Formula; Symmetry; Case; Method; Remark; Result; measured
MnAu2; I4/mmm; under 5 GPa; PBE; -; change in volume -3.519 %; -
ZrNbO4; P21; -; PW91; doubtful: it includes the strain energy of another functional's geometry; energy of formation -2.96 eV per atom; -
NaGeI3; R3m; -; r2SCAN; -; calculated smallest direct gap 1.247 eV; -
WGeSi; Amm2; -; r2SCAN; -; energy of formation -0.06 eV per atom; -
IrPt; R-3m; +1.5% biaxial strain in the (10-10) plane; LDA; -; volume 14.4 Å³ per atom; -
LaYN2; P4/mmm; -; PET-OMat-S (machine-learned potential); -; energy of formation -1.50 eV per atom; -
cesium lead iodide; P4/mbm; -; PET-MAD-S 1.6 (machine-learned potential); -; volume 49.2 Å³ per atom; CsPbI3 (Pnma): volume 47.46 Å³/atom (295 K, diffraction)
PtAu; Imma; -; PBEsol; -; "density 20.31 g/cm³; mean distance to the nearest neighbour 2.824 Å; lattice constant a 5.662 Å; lattice constant b 7.932 Å; lattice constant c 5.709 Å"; -